Calculated properties

LDA (VWN) predicts that the (110) surface plane of face-centered cubic Pd (9.6 Å slab) (remark: doubtful: the average over energy may be far from the value at the Fermi level itself, and can even change the other way) has an average DOS within approximately ±0.2 eV of the Fermi level of 2.266 states/eV per atom. r2SCAN+D3(BJ) predicts that a nanosheet of AlOCl [Pmmn, orthorhombic] (2-layer) has an electron affinity (EA) of 1.34 eV. BLYP gives the (100) surface plane of K2HgO2 [I4/mmm, tetragonal] (7.8 Å slab) an ionization energy of 2.10 eV. Experimentally, GeSe (Pnma) has a smallest direct gap of 1.52 eV (nanostructure, 4 layers, diffuse reflectance). HSE06@PBE predicts that a nanosheet of rhombohedral GeSe [R3m, rhombohedral] (2-layer) has a calculated Eg^dir of 2.114 eV. Experimentally, Ba2N (R-3m) has a volume of 35.03 Å³/atom (293 K, diffraction). MACE-MPA-0 (machine-learned potential) gives Ba2N [R-3m, rhombohedral] an atomic volume of 35.9 A^3/atom. DFT (PBEsol) predicts that CdHgZnTe3 [Cm] (remark: doubtful: it includes the strain energy of another functional's geometry) has a heat of formation of -0.29 eV/atom. PET-OMat-S (machine-learned potential) predicts that Si2GeC [P-4m2, tetragonal] has an atomic volume of 15.3 A^3/atom. optB86b-vdW predicts that a nanosheet of ZrSnS4 [P2/m, monoclinic] (2-layer) has an ionization energy of 6.67 eV. rev-vdW-DF2 predicts that ScGe2SbS5 [P3m1] has an atomic volume of 21.4 A^3/atom. DFT (PBEsol) predicts that a neutral aluminum-site vacancy in InAlO3 [P63/mmc, hexagonal] (30-atom supercell) has a mean outward NN displacement Δr around the defect of 0.190 Å and a largest atomic shift in the host crystal of 0.238 Å. DFT (PBEsol) gives Mo3Sn [P63/mmc] a heat of formation of 0.12 eV/atom. HSE06@PBE predicts that a nanosheet of HfZr3Se8 [P-3m1, trigonal] (2-layer) has an ionization energy of 5.92 eV.